## SrY<sub>3</sub>Mg<sub>4</sub> (space group P4/mmm, no. 123)
r²SCAN results
C33: 49.09 GPa
C44: 34.16 GPa
VRH Poisson's ratio: 0.257
polycrystalline longitudinal sound velocity: 4.533 km/s
transverse wave speed c<sub>T</sub> in a polycrystalline solid: 2.593 km/s
Debye temperature from elastic wave velocities: 277.1 K

## Ba<sub>6</sub>MgCu (space group I4/mmm, no. 139)
r²SCAN results
C33: 19.90 GPa
C44: 7.05 GPa
VRH Poisson's ratio: 0.236
polycrystalline longitudinal sound velocity: 2.377 km/s
transverse wave speed c<sub>T</sub> in a polycrystalline solid: 1.398 km/s
Debye temperature from elastic wave velocities: 124.8 K

## Ac<sub>2</sub>SeTeH<sub>2</sub> (space group P-3m1, no. 164)
HSE results
C33: 104.9 GPa
C44: 45.67 GPa
VRH Poisson's ratio: 0.222
polycrystalline longitudinal sound velocity: 3.920 km/s
transverse wave speed c<sub>T</sub> in a polycrystalline solid: 2.344 km/s
Debye temperature from elastic wave velocities: 269.8 K

## BaCdBiF (space group P4/nmm, no. 129)
r²SCAN results
C33: 44.51 GPa
C44: 18.40 GPa
VRH Poisson's ratio: 0.293
polycrystalline longitudinal sound velocity: 2.984 km/s
transverse wave speed c<sub>T</sub> in a polycrystalline solid: 1.614 km/s
Debye temperature from elastic wave velocities: 178.9 K

## CdSnCl<sub>6</sub> (space group P312, no. 149)
GGA-PBEsol results
C33: 58.87 GPa
C44: 14.23 GPa
VRH Poisson's ratio: 0.312
polycrystalline longitudinal sound velocity: 3.700 km/s
transverse wave speed c<sub>T</sub> in a polycrystalline solid: 1.935 km/s
Debye temperature from elastic wave velocities: 222.8 K

## BaTiH<sub>4</sub> (space group R-3m, no. 166)
GGA-PBEsol results
C33: 147.9 GPa
C44: 41.04 GPa
VRH Poisson's ratio: 0.289
polycrystalline longitudinal sound velocity: 4.664 km/s
transverse wave speed c<sub>T</sub> in a polycrystalline solid: 2.540 km/s
Debye temperature from elastic wave velocities: 376.9 K

## InIrF<sub>6</sub> (space group R-3, no. 148)
DFT-LDA results
C33: 93.60 GPa
C44: 43.22 GPa
VRH Poisson's ratio: 0.345
polycrystalline longitudinal sound velocity: 3.741 km/s
transverse wave speed c<sub>T</sub> in a polycrystalline solid: 1.818 km/s
Debye temperature from elastic wave velocities: 264.4 K

## InSbSe<sub>2</sub>Te (space group P3m1, no. 156)
rev-vdW-DF2 results
C33: 44.02 GPa
C44: 10.16 GPa
VRH Poisson's ratio: 0.300

## AuGaS<sub>2</sub> (space group P4<sub>2</sub>/m, no. 84)
HSE results
C33: 55.63 GPa
C44: 4.40 GPa
VRH Poisson's ratio: 0.238
polycrystalline longitudinal sound velocity: 1.948 km/s
transverse wave speed c<sub>T</sub> in a polycrystalline solid: 1.142 km/s
Debye temperature from elastic wave velocities: 119.2 K

## AgGaGeSe<sub>4</sub> (space group I-4, no. 82)
r²SCAN results
C33: 53.46 GPa
C44: 27.40 GPa
VRH Poisson's ratio: 0.277
polycrystalline longitudinal sound velocity: 3.400 km/s
transverse wave speed c<sub>T</sub> in a polycrystalline solid: 1.890 km/s
Debye temperature from elastic wave velocities: 213.0 K

## TaCo<sub>4</sub>Al<sub>5</sub> (space group P4/mmm, no. 123)
r²SCAN results
C33: 292.3 GPa
C44: 155.0 GPa
VRH Poisson's ratio: 0.229
polycrystalline longitudinal sound velocity: 6.923 km/s
transverse wave speed c<sub>T</sub> in a polycrystalline solid: 4.107 km/s
Debye temperature from elastic wave velocities: 586.8 K

## Pt<sub>2</sub>Ni<sub>3</sub>Pb<sub>4</sub> (space group P3m1, no. 156), at the lattice parameters of Pt<sub>2</sub>Ni<sub>3</sub>Sn<sub>4</sub>
r²SCAN results
C33: 273.1 GPa
C44: 63.95 GPa
VRH Poisson's ratio: 0.362
polycrystalline longitudinal sound velocity: 4.081 km/s
transverse wave speed c<sub>T</sub> in a polycrystalline solid: 1.897 km/s
Debye temperature from elastic wave velocities: 245.3 K

## MgIn2HfO6 (space group R-3), on the lattice of MgLa2HfO6
r²SCAN results
C33: 160.7 GPa
C44: 56.82 GPa
VRH Poisson's ratio: 0.255
polycrystalline longitudinal sound velocity: 5.084 km/s
transverse wave speed c<sub>T</sub> in a polycrystalline solid: 2.914 km/s
Debye temperature from elastic wave velocities: 410.1 K

## Zr6SiSb2 (space group P-62m)
GGA-PBEsol results
C33: 192.1 GPa
C44: 73.72 GPa
VRH Poisson's ratio: 0.280
polycrystalline longitudinal sound velocity: 5.454 km/s
transverse wave speed c<sub>T</sub> in a polycrystalline solid: 3.016 km/s
Debye temperature from elastic wave velocities: 362.2 K

## SrPbH<sub>6</sub> (space group R-3, no. 148)
r²SCAN results
C33: 111.5 GPa
C44: 11.01 GPa
VRH Poisson's ratio: 0.237
polycrystalline longitudinal sound velocity: 3.303 km/s
transverse wave speed c<sub>T</sub> in a polycrystalline solid: 1.938 km/s
Debye temperature from elastic wave velocities: 280.3 K

## Mg2Sc2Au (space group I4/mmm)
DFT-LDA results
C33: 79.51 GPa
C44: 55.61 GPa
VRH Poisson's ratio: 0.283
polycrystalline longitudinal sound velocity: 4.615 km/s
transverse wave speed c<sub>T</sub> in a polycrystalline solid: 2.537 km/s
Debye temperature from elastic wave velocities: 309.3 K

## WRh3 (space group P63/mmc)
r²SCAN results
C33: 562.1 GPa
C44: 131.2 GPa
VRH Poisson's ratio: 0.294
polycrystalline longitudinal sound velocity: 5.926 km/s
transverse wave speed c<sub>T</sub> in a polycrystalline solid: 3.201 km/s
Debye temperature from elastic wave velocities: 441.0 K

## V<sub>2</sub>GaSi (space group P6<sub>3</sub>/mmc, no. 194)
r²SCAN results
C33: 199.1 GPa
C44: 128.0 GPa
VRH Poisson's ratio: 0.337

## RbNiO<sub>6</sub>I (space group P312, no. 149)
LDA+U results
C33: 73.41 GPa
C44: 19.61 GPa
VRH Poisson's ratio: 0.311
polycrystalline longitudinal sound velocity: 4.832 km/s
transverse wave speed c<sub>T</sub> in a polycrystalline solid: 2.532 km/s
Debye temperature from elastic wave velocities: 344.3 K

## Y4SeS2 (space group R-3m)
GGA-PBEsol results
C33: 126.9 GPa
C44: 40.31 GPa
VRH Poisson's ratio: 0.291
polycrystalline longitudinal sound velocity: 5.035 km/s
transverse wave speed c<sub>T</sub> in a polycrystalline solid: 2.735 km/s
Debye temperature from elastic wave velocities: 318.4 K

## Zr<sub>3</sub>Se<sub>2</sub>Te<sub>4</sub> (space group P-3m1, no. 164)
rVV10 results
C33: 43.37 GPa
C44: 13.46 GPa
VRH Poisson's ratio: 0.236

## CdAl<sub>2</sub>Te<sub>4</sub> (space group P-42m, no. 111), at the lattice parameters of ZnAl<sub>2</sub>Te<sub>4</sub>
DFT-LDA results
C33: 61.69 GPa
C44: 24.94 GPa
VRH Poisson's ratio: 0.324
polycrystalline longitudinal sound velocity: 3.681 km/s
transverse wave speed c<sub>T</sub> in a polycrystalline solid: 1.880 km/s
Debye temperature from elastic wave velocities: 204.4 K

## VRh<sub>7</sub> (space group P-6m2, no. 187), at the lattice parameters of VCo<sub>7</sub>
GGA-PBEsol results
C33: 1414 GPa
C44: 227.9 GPa
VRH Poisson's ratio: 0.342
polycrystalline longitudinal sound velocity: 8.989 km/s
transverse wave speed c<sub>T</sub> in a polycrystalline solid: 4.411 km/s
Debye temperature from elastic wave velocities: 674.4 K

## fcc zirconium
r²SCAN results
C33: 116.1 GPa
C44: 50.58 GPa
VRH Poisson's ratio: 0.326
polycrystalline longitudinal sound velocity: 4.590 km/s
transverse wave speed c<sub>T</sub> in a polycrystalline solid: 2.333 km/s
Debye temperature from elastic wave velocities: 272.5 K
experiment: Zr (P63/mmc): Poisson's ratio 0.33 (298 K, crystal bar), longitudinal speed of sound 4.77 km/s (ultrasonic), transverse speed of sound 2.25 km/s (polycrystal, 293 K), Debye temperature 291 K (compiled low-temperature limit)

## YSi<sub>3</sub> (space group Pm-3m, no. 221)
DFT-LDA results
C33: 149.4 GPa
C44: 73.44 GPa
VRH Poisson's ratio: 0.257
polycrystalline longitudinal sound velocity: 6.322 km/s
transverse wave speed c<sub>T</sub> in a polycrystalline solid: 3.618 km/s
Debye temperature from elastic wave velocities: 467.2 K

## Co2AlGa2 (space group P-3m1), on the lattice of Co2AlSi2
r²SCAN results
C33: 573.0 GPa
C44: 75.30 GPa
VRH Poisson's ratio: 0.314
polycrystalline longitudinal sound velocity: 6.889 km/s
transverse wave speed c<sub>T</sub> in a polycrystalline solid: 3.586 km/s
Debye temperature from elastic wave velocities: 521.3 K

## V2Ta4C3N3 (space group P3m1)
r²SCAN results
C33: 809.5 GPa
C44: 136.2 GPa
VRH Poisson's ratio: 0.262
polycrystalline longitudinal sound velocity: 6.840 km/s
transverse wave speed c<sub>T</sub> in a polycrystalline solid: 3.887 km/s
Debye temperature from elastic wave velocities: 589.1 K

## K<sub>2</sub>TiWN<sub>4</sub> (space group I-4, no. 82)
HSE results
C33: 83.85 GPa
C44: 27.79 GPa
VRH Poisson's ratio: 0.283
polycrystalline longitudinal sound velocity: 4.809 km/s
transverse wave speed c<sub>T</sub> in a polycrystalline solid: 2.646 km/s
Debye temperature from elastic wave velocities: 338.6 K

## TiNbN (space group P4/nmm, no. 129), at the lattice parameters of ZrNbN
HSE results
C33: 296.1 GPa
C44: 74.25 GPa
VRH Poisson's ratio: 0.263
polycrystalline longitudinal sound velocity: 6.072 km/s
transverse wave speed c<sub>T</sub> in a polycrystalline solid: 3.444 km/s
Debye temperature from elastic wave velocities: 469.9 K

## Cd<sub>4</sub>S<sub>2</sub>SeTe (space group P3m1, no. 156)
r²SCAN results
C33: 83.77 GPa
C44: 12.78 GPa
VRH Poisson's ratio: 0.366
polycrystalline longitudinal sound velocity: 3.714 km/s
transverse wave speed c<sub>T</sub> in a polycrystalline solid: 1.707 km/s
Debye temperature from elastic wave velocities: 187.7 K

## Ba<sub>4</sub>Pd<sub>4</sub>Li<sub>3</sub>AgZn<sub>4</sub> (space group R3m, no. 160)
GGA-PBEsol results
C33: 55.94 GPa
C44: 11.56 GPa
VRH Poisson's ratio: 0.331
polycrystalline longitudinal sound velocity: 3.263 km/s
transverse wave speed c<sub>T</sub> in a polycrystalline solid: 1.641 km/s
Debye temperature from elastic wave velocities: 190.9 K

## Nb<sub>3</sub>WMo<sub>4</sub> (space group P4/mmm, no. 123)
r²SCAN results
C33: 423.9 GPa
C44: 70.05 GPa
VRH Poisson's ratio: 0.328
polycrystalline longitudinal sound velocity: 5.849 km/s
transverse wave speed c<sub>T</sub> in a polycrystalline solid: 2.958 km/s
Debye temperature from elastic wave velocities: 388.3 K